Within r²SCAN, TaPt (P4/mmm, No. 123) is found to have a resistivity from phonons at 300 K (in the basal plane) of 10.27 μΩ cm, a resistivity from phonons at 300 K (along c) of 9.436 μΩ cm, an electron-phonon coupling constant λ of 0.335 and an electrons' mean free path at 300 K of 10.13 nm. Within GGA-PBEsol, La<sub>3</sub>Bi<sub>6</sub>SbAs<sub>2</sub> (C2/m, No. 12) ((010)-plane biaxial strain: -0.5%) is found to have a lowest optical phonon at the zone centre (negative if imaginary) of 26.06 cm⁻¹. Within PET-OMat-S (machine-learned potential), 33R-silicon carbide (R3m, No. 160) ((0001)-plane biaxial strain: -1.5%) is found to have a volume of 10 Å³/atom. Measurements on unstrained SiC (P3m1) find a volume of 10.35 Å³/atom (diffraction). Within r²SCAN, Be2HgZnTe4 (P3m1) (remark: without LO-TO splitting) is found to have a highest zone-center phonon frequency of 479 cm-1. Within GGA-PBEsol, Al<sub>4</sub>NSb<sub>3</sub> (I-42m, No. 121) (ε_[110] = +3%, uniaxial) is found to have a lowest optical phonon at the zone centre (negative if imaginary) of 76.07 cm⁻¹. Within GGA-PBEsol, YZr<sub>2</sub>Al (P4/mmm, No. 123) is found to have a bulk modulus of 84 GPa. Within HSE, K<sub>3</sub>RbMg<sub>4</sub>Bi<sub>4</sub> (I4mm, No. 107) is found to have a volume of 34 Å³/atom. Within GGA-PBEsol, Hf<sub>2</sub>TaTi<sub>3</sub>N<sub>6</sub> (R32, No. 155) is found to have an elastic constant C33 of 610.0 GPa, an elastic constant C44 of 106.7 GPa, a Poisson's ratio (Hill average) of 0.270, a longitudinal speed of sound in a polycrystal of 6.987 km/s, a transverse speed of sound in a polycrystal of 3.920 km/s and an elastic Debye temperature of 598.4 K. Ta<sub>2</sub>Pt (I4/mmm, No. 139) was studied in GGA-PBEsol, where its formation energy equals -0.4 eV/atom. RbHCl2 (I4/mcm) was studied in r²SCAN, where its density equals 2.486 g/cm³, its mean distance to the nearest neighbour equals 2.017 Å, its lattice constant a equals 7.106 Å, its lattice constant c equals 8.326 Å and its mean distance from Rb to its 8 nearest neighbours equals 3.400 Å. Gd<sub>2</sub>BiO<sub>2</sub> (I4/mmm, No. 139) (uniaxially strained by +1% along [001], zero transverse strain) was studied in PBEsol+U, where its net magnetic moment equals 2.8 μB/atom. TiS (titanium monosulfide) (P-6m2, No. 187) was studied in DFT-LDA, where its lowest optical phonon at the zone centre (negative if imaginary) equals 348.8 cm⁻¹. Within GGA-PBEsol, CaAc2O4 (I4/mmm) is found to have a formation energy of -3.0 eV/atom. Within r²SCAN, Hf2VMo2 (R-3m) (+3.6% uniaxial strain along [11-20], other dimensions held) is found to have a computed band gap of 0.0 eV. TiCoGe (P-62m, No. 189) ((0001)-plane biaxial strain: +3.6%) was studied in DFT-LDA, where its volume equals 13 Å³/atom. matlockite-type BaFCl (P4/nmm, No. 129) (shear strain of +2.4% between the [001] and [110] directions) was studied in r²SCAN, where its computed smallest direct gap equals 5.925 eV. CsRbSi<sub>2</sub>H<sub>4</sub> (P1, No. 1) was studied in mBEEF, where its energy of mixing from RbSiH2 and CsSiH2 in the C2 structure equals 2.740 meV/atom. Hf2SbAsBi2 (P4mm) was studied in DFT-LDA (remark: doubtful), where its density of states within about 0.4 eV of the Fermi level equals 0.290 states/eV per atom. Within WC, LiScPtSi (F-43m, No. 216) ((001)-plane biaxial strain: -2%) is found to have an energy relative to the unstrained cell of 6.458 meV/atom and a mean in-plane stress, positive in tension of -3.497 GPa. Within PBEsol+DMFT, WNb<sub>2</sub>C<sub>2</sub>Si (P6<sub>3</sub>/mmc, No. 194) is found to have a largest lasting moment of a d shell in the paramagnet of 0.093 μB, a largest instantaneous moment of a d shell of 1.696 μB and a mass enhancement of the quasiparticles of 1.046. Within PET-OMAD-S (machine-learned potential), YIn<sub>2</sub>GaN<sub>4</sub> (Pm, No. 6) is found to have a shear modulus (Hill average) of 42.64 GPa, a Young's modulus (Hill average) of 115.5 GPa, a Poisson's ratio (Hill average) of 0.355, a longitudinal speed of sound in a polycrystal of 5.537 km/s, a transverse speed of sound in a polycrystal of 2.625 km/s and an elastic Debye temperature of 357.3 K. Within SevenNet-l3i5 (machine-learned potential), WCoGe (P63mc) is found to have an elastic constant C44 of 44.62 GPa, a Poisson's ratio (Hill average) of 0.374, a longitudinal speed of sound in a polycrystal of 4.602 km/s, a transverse speed of sound in a polycrystal of 2.062 km/s and an elastic Debye temperature of 289.7 K. Within r²SCAN+SOC, NbB<sub>3</sub> (R-3m, No. 166) is found to have a volume of 10 Å³/atom. Th<sub>2</sub>NPO (P3m1, No. 156) was studied in HISS, where its computed smallest direct gap equals 2.491 eV.